r²SCAN run on TiMoAs2 [Pmc21] finished: formation energy = -0.7 eV per atom
HSE06 run on Gd3LuMo6O24 [P1] finished: calculated band gap = 4.7 eV
r²SCAN run on Cu₂Ba₄O₇ [Cmmm], (110) surface finished: ionization energy = 2.6 eV
r²SCAN run on ReAl₈Cd₁₅Ag₈O₃₂ [P1] finished: shear modulus = 20 GPa, Young's modulus = 55 GPa
r²SCAN+rVV10 run on CdAsP [Pna2₁] finished: volume = 25 Å³ per atom
r²SCAN run on PbBeP₂ [I-42d], (112) surface finished: surface energy = 0.6 J/m²
r²SCAN run on Ru₁₆FeCa₇O₄₈ [P-31m], (0001) surface (remark: may be polar) finished: surface energy = 1.0 J/m²
r²SCAN run on Mn₂B₃ [Cmcm], no spin finished: density = 6.33 g/cm³, cohesive energy = 5.11 eV/atom, states at Fermi level = 0.962 per eV per atom
r²SCAN run on MgBe7Cd8Sn16P32 [P-4], (201) surface (remark: may be polar) finished: surface energy = 0.9 J/m²
r²SCAN run on NiV [I4₁/amd], (114) surface finished: work function = 4.2 eV
r²SCAN run on OsZnO₄ [Cmmm] finished: formation energy = -1.3 eV per atom
HSE06 with spin-orbit coupling where it matters, over all directions run on HgMg₃O₄ [Pm-3m] finished: electron effective mass = 0.22 electron masses
r²SCAN run on orthorhombic TiGd₂O₅, point defect Arᵢ finished: binding energy of one added Ar atom = -2.35 eV, volume that one added Ar atom takes up = 11.0 Å³, change of the cell's net moment with one Ar atom added = 0.00 μB
rev-vdW-DF2 run on BiN₈S₁₆As₇F₄₈ [C2/m] finished: density = 2.92 g/cm³, energy above competing phases = 105 meV/atom
HSE06 run on Ag16Mg8Ga7SbF56 [C2/m] finished: calculated band gap = 3.5 eV
r²SCAN+rVV10 run on VNb₂Se₄ [C2/m] finished: density = 6.69 g/cm³, energy above competing phases = 15 meV/atom, cohesive energy = 5.25 eV/atom, states at Fermi level = 0.31 per eV per atom
r²SCAN+rVV10, without spin-orbit coupling, over all directions run on AuLaBaS₃ [Cmcm] finished: electron effective mass = 1.07 electron masses
the single-layer tool (HSE06, on r²SCAN+D4's structure) run on Ge₄Te₃Se [P-1] finished: band gap of a free layer in HSE06 = 1.25 eV
r²SCAN run on Sc4ZrN4 [I4/m], (310) surface finished: work function = 2.5 eV
r²SCAN run on InTiHfC [P-3m1] finished: density = 8.97 g/cm³, energy above competing phases = 24 meV/atom, cohesive energy = 6.05 eV/atom, states at Fermi level = 0.27 per eV per atom
r²SCAN+rVV10 run on In₂CaP₂ [P6₃/mmc], neutral point defect V_In finished: change of the net moment by a vacancy = 0.00 μB
an estimate of Ce³⁺'s light (r²SCAN+U ΔSCF and a learned potential's force constants, scaled to measurement) run on Cs3Sr2Cl7 [I4/mmm] (remark: in a strongly distorted host) finished: estimated energy of Ce³⁺'s 5d-4f emission = 3.43 eV
r²SCAN+rVV10 run on Pb₃Si [P-4m2] finished: density = 7.70 g/cm³, energy above competing phases = 385 meV/atom, cohesive energy = 3.15 eV/atom, states at Fermi level = 0.19 per eV per atom
r²SCAN run on silver zinc diphosphate (Ag₂ZnP₂O₇) [P4₂/mnm] finished: density = 4.81 g/cm³, energy above competing phases = 19 meV/atom, cohesive energy = 4.58 eV/atom
r²SCAN run on Ru₃W [P6₃/mmc], dilute Al solute finished: heat of solution of Al = -0.95 eV, heat of solution of Al at saturation = 0.74 eV, change of volume by one atom of Al = 0.8 Å³
r²SCAN+U ΔSCF, scaled to measurement run on Y₂Si₄CN₆ [P2₁/c], site: Y2 finished: energy of Ce³⁺'s lowest 4f-5d absorption = 2.95 eV, energy of Ce³⁺'s 5d-4f emission = 2.47 eV
r²SCAN run on scandium digermanide (ScGe₂) [Cmcm], (111) surface (remark: on (111), C next to Ge and Sc, H to Ge) finished: energy of CH4's fragments side by side in r2SCAN = 0.90 eV
r²SCAN+D4 run on AlC₄N₂H₄Br₃ [C2/c], (111) surface finished: surface energy = 0.2 J/m²
r²SCAN run on α-CrSr₂O₄ finished: magnetic moment = 0.0 μB per atom
HSEsol run on La₂SbH₃ [C2/m] finished: calculated band gap = 1.0 eV
G0W0 with spin-orbit coupling run on VAgOF₄ [P2₁/c] finished: calculated band gap = 3.6 eV
r²SCAN+rVV10 run on Cu₂SeBr [I-42d], (102) surface finished: work function = 5.6 eV